SnTe, sheet by DFT (PBEsol) => formation energy -0.17 eV per atom
MoWN2 [No. 194] by PET-OMat-S (machine-learned potential) => elastic constant C44 208.1 GPa, Poisson's ratio (Hill average) 0.275, longitudinal speed of sound in a polycrystal 7.167 km/s, transverse speed of sound in a polycrystal 3.995 km/s, elastic Debye temperature 611.3 K
rhombohedral AlBiO3, -1% biaxial strain in the (0001) plane by RPBE => hole mass (harmonic mean over directions) 1.465 m_e
zinc blende SnGe by revTPSS => density of states at the Fermi level 0.026 states/eV per atom, energy relative to the C2/m structure 6.87 meV/atom
barium iron niobate [No. 123], at 7.5 GPa by r2SCAN meta-GGA => calculated band gap 0.00 eV
zinc blende indium phosphide, +2% biaxial strain in the (001) plane, other dimensions held by DFT (PBE) => mean distance to the nearest neighbour 2.615 Å, shortest distance from P to its first shell of neighbours 2.615 Å, longest distance from P to its first shell of neighbours 2.615 Å
ZnHgS2 [No. 8], -0.8% biaxial strain in the (001) plane by DFT (PBE) => electron effective mass 0.07 electron masses
layered perovskite MoSr2O4 [No. 139] by PET-OMat-S (machine-learned potential) => volume 14.9 Å³ per atom
TlZnYC2 [No. 115] by LDA (VWN) (remark: doubtful) => density of states within about 0.2 eV of the Fermi level 0.419 states/eV per atom
Sn2S3Se [No. 156] by PBE+D3(BJ) => volume 23.3 Å³ per atom
Cs2PtC2 [P-3m1] by DFT (PBE) (remark: doubtful) => electron effective mass 0.35 electron masses
Al3Tl3P3SbAs2 [No. 157] by DFT (PBEsol) (remark: doubtful: the gap is so narrow that the bands may be crossed or inverted) => calculated smallest direct gap 0.060 eV
GeSiO4 [Cmmm], +1.5% biaxial strain in the (001) plane by DFT (PBE) => calculated smallest direct gap 2.915 eV
RbLiAu2 [P4/mmm], at 4 GPa by DFT (PBEsol) => calculated band gap 0.00 eV
B2PSb [No. 160], at 8 GPa by DFT (PBEsol) => lowest optical phonon at the zone centre (negative if imaginary) 142.2 cm⁻¹
Sc3GaO6 [No. 148], at 3 GPa by HSE06 hybrid DFT => calculated band gap 6.09 eV
HfZrTi2Se8 [Pmm2], +1% biaxial strain in the (001) plane by DFT (PBEsol) => volume 23.7 Å³ per atom
GaAlAs2 [Cm], -1% biaxial strain in the (001) plane by r2SCAN meta-GGA => electron effective mass 0.14 electron masses
CdSe [P63/mmc] by r2SCAN meta-GGA => volume 23.3 Å³ per atom; vs measured: CdSe (P63mc): volume 28.05 Å³/atom (diffraction)
Cr3GeN [No. 166], on the lattice of Cr3SnN by DFT (PBE) => magnetic moment 0.00 μB per atom
Pd6TaSc [No. 123], +3% uniaxial strain along [001] by PW91 (remark: doubtful) => density of states within about 0.2 eV of the Fermi level 0.236 states/eV per atom
Al3FeLu2 [No. 166] by optB88-vdW => magnetic moment 0.32 μB per atom
Ta2Se5 [No. 139] by DFT (PBEsol) => formation energy -0.15 eV per atom
BiCuSCl2 [No. 63] by r2SCAN+D3(BJ) => electron effective mass 0.46 electron masses
VTiCrN3 [No. 156] by DFT (PBE) (remark: doubtful) => density 5.990 g/cm³, mean distance to the nearest neighbour 2.033 Å, lattice constant a 2.965 Å, lattice constant c 14.04 Å, mean distance from the V site to its 6 nearest neighbours 2.079 Å
WHfC2 [No. 123] by DFT (PBE) => elastic constant C13 113.1 GPa, elastic constant C33 686.0 GPa, elastic constant C44 176.2 GPa, Poisson's ratio (Hill average) 0.226, longitudinal speed of sound in a polycrystal 6.308 km/s, transverse speed of sound in a polycrystal 3.752 km/s
CoNi2Si6 [Immm], +2% uniaxial strain along [010] by PET-MAD-S 1.6 (machine-learned potential) => volume 12.8 Å³ per atom
chalcopyrite MgSnAs2 [I-42d] by DFT (PBEsol) => shear modulus (Hill average) 21.53 GPa, Young's modulus (Hill average) 56.69 GPa, elastic constant C11 70.02 GPa, elastic constant C12 41.72 GPa, elastic constant C13 42.83 GPa
rutile iron(II) fluoride [No. 136], on the lattice of MnF2 by r2SCAN+rVV10 => magnetic moment 0.00 μB per atom; vs measured: FeF2 (amorphous): saturation moment per atom 1.3 μB (film, approximate; saturated at high field, below 21 K, magnetization)
defect chalcopyrite cadmium indium selenide [No. 82] by HSE06@PBE => calculated band gap 1.67 eV; vs measured: band gap 1.3 eV (β, indirect, absorption edge)
MgKSb [No. 129], -4.5% biaxial strain in the (110) plane, other dimensions held by DFT-LDA => mean distance to the nearest neighbour 2.998 Å, shortest distance from Mg to its first shell of neighbours 2.828 Å, longest distance from Mg to its first shell of neighbours 2.828 Å
Co4YB [No. 191], spins ferromagnetic by WC => density of states within about 0.4 eV of the Fermi level 1.138 states/eV per atom, spin polarisation near the Fermi level -52.54 %, largest spin moment on one atom 1.484 μB; vs measured: Co4YB (P6/mmm): ordered moment 0.6 μB (powder, for Co, neutron diffraction)